| Formula | Symmetry | System | Theory | Remark | top zone-centre optical mode [cm^-1] | measured |
|---|---|---|---|---|---|---|
| Ge3N4 | P31c | -2.4% biaxial strain in the (0001) plane | DFT-PBEsol | without LO-TO splitting | 907 | unstrained Ge3N4 (Fd-3m): highest zone-centre phonon = 856 cm⁻¹ (powder, Raman spectroscopy) |